Calculated properties

## YB2C2 (P4/mbm)
r2SCAN results
shear modulus: 131 GPa
Young's modulus: 318 GPa
experiment: shear modulus = 87 GPa (polycrystal), Young's modulus = 207 GPa (polycrystal)